* ZrSiGe$_2$ (P3m1): PET-OMat-S (machine-learned potential) formation energy 0.25 eV/atom
* ScZnAlO$_4$ (R3m), (0001) in-plane biaxial strain of -1%: rigid-ion Morse (force field) lowest optical phonon at the zone centre (negative if imaginary) 126.8 cm⁻¹
* cubic SrTiO3 (Pm-3m): hybrid DFT (HSE06) calculated band gap 3.18 eV; vs experiment: band gap 3.2 eV (powder, photoelectrochemical photocurrent spectrum)
* MgCdZn$_2$O$_4$ (P3m1), (0001) in-plane biaxial strain of +0.75%: PBE0@PBE calculated band gap 2.09 eV
* BaCd$_2$P$_2$ (P$\bar{3}$m1): DFT (PBEsol) lowest optical phonon at the zone centre (negative if imaginary) 68.34 cm⁻¹
* nickel antimonide (NiSb) (F$\bar{4}$3m): RPBE calculated band gap 0.00 eV
* potassium hexafluoropalladate(IV) (K$_2$PdF$_6$) (Fm$\bar{3}$m): SevenNet-0+D3(BJ) (machine-learned potential) volume 15.9 Å³/atom; vs experiment: K2PdF6 (P-3m1): volume 14.68 Å³/atom (diffraction)
* Li2SbNbO6 (R3): DFT (r2SCAN) volume 10.4 Å³/atom